PdTe2 (space group P-3m1), +3% biaxial strain in the (10-10) plane by r2SCAN meta-GGA => volume 26.1 Å³/atom; vs experimental value: unstrained PdTe2 (P-3m1): volume = 23.90 Å³/atom (113 K, diffraction)